Crystal; Symmetry; Case; Functional; Remark; Result; experiment
TiRh; P4/mmm; -; the RPA on formation and cohesion (on r2SCAN's orbitals); -; cohesive energy in the random-phase approximation 5.86 eV per atom; -
Mn3(AsO4)2; P4_332, cubic; (100) face; r2SCAN+U; -; ionization potential 5.0 eV; -
MnWO4; Cmcm, orthorhombic; -; r2SCAN+U; -; bulk elastic modulus 57 GPa; MnWO4 (P2/c): bulk modulus = 131 GPa (single crystal, high-pressure single-crystal diffraction of Macavei and Schulz)
cubic RbNbO3; -; (211) face; r2SCAN+rVV10; may be polar; surface energy σ 2.0 J m-2; -
NiCr2O7; C2/c, monoclinic; -; r2SCAN+U; -; cell volume per atom 13 Å3/atom; -
Mo2Tc2C3; P6_3/mmc, hexagonal; (20-23) face; PBEsol; -; surface energy σ 3.5 J m-2; -
Ag2HfO3; P6_3/mcm, hexagonal; (11-20) face; r2SCAN; -; surface energy σ 0.7 J m-2; -
NaLi4Mg4Zn6Al5Te20; I-4; (122) surface; r2SCAN; may be polar; surface energy σ 0.4 J m-2; -
Ba4Fe4(PO4)(SO4)7; P1, triclinic; -; r2SCAN+U; -; cell volume per atom 14 Å3/atom; -
Sr5Ir4As4Br2F4; I4mm, tetragonal; -; r2SCAN+rVV10; -; bulk elastic modulus 74 GPa; -
ordered In2Se1.5S1.5; P3m1, trigonal; Ag at an interstitial site; r2SCAN+rVV10; -; "lattice volume expansion due to a single silver interstitial 35.9 Å3; change in the cell's net magnetic moment due to a single silver interstitial 0.00 μ_B"; -
Zn4O3S; I-42m, tetragonal; -; the study of doping limits (r2SCAN, against HSE06's band edges); -; "n-type pinning energy below the CBM -1.49 eV; lowest Fermi level attainable by p-type doping, referenced to the VBM 0.71 eV; lower of the two doping limits, each measured into the gap from its band edge -1.49 eV"; -
ScRe3Al8; P6/mmm; -; r2SCAN; -; "mass per unit volume 7.44 g/cc; signed distance to the hull of all other phases (positive above) 247 meV per atom; E_coh 4.78 eV per atom; total DOS at the Fermi energy 0.38 per eV per atom"; -
Zr3Ti2Si3; Fmm2, orthorhombic; -; r2SCAN; -; "mass per unit volume 5.28 g/cc; signed distance to the hull of all other phases (positive above) 97 meV per atom; E_coh 5.85 eV per atom; total DOS at the Fermi energy 0.89 per eV per atom"; -
KB4O6; P-3, trigonal; -; r2SCAN; -; E_form -2.4 eV per atom; -
LiMg6ScGa8Al8O32; P1; -; r2SCAN; -; calculated band gap 4.3 eV; -
CaGd3Tb4N8; R-3m; -; r2SCAN; -; "shear modulus μ 102 GPa; modulus of elasticity in tension 250 GPa"; -
NiAg4O; I4/mmm, tetragonal; elements: metals; r2SCAN; -; lowest antisite pair formation energy 2.02 eV; -
TlYTeSe; P6_3mc, hexagonal; -; r2SCAN+rVV10; -; cell volume per atom 31 Å3/atom; -
LaNiIrAs2; P4/nmm; (112) surface; RPBE; -; RPBE E_ads(CO2, molecular) -0.74 eV; -
Rb13LiAg7Tb7Cl42; R3; -; r2SCAN+rVV10; -; cell volume per atom 28 Å3/atom; -
K2In2Se3; C2/c, monoclinic; nonmagnetic calculation; r2SCAN; -; E_form -1.0 eV per atom; -
PdAuTl3; P3m1; -; r2SCAN+rVV10; -; net magnetization 0.0 μ_B/atom; -
3R-CuGaO2; -; -; DD-r2SCANH with spin-orbit coupling; -; calculated band gap 2.8 eV; band gap = 2.55 eV (powder, optical absorption)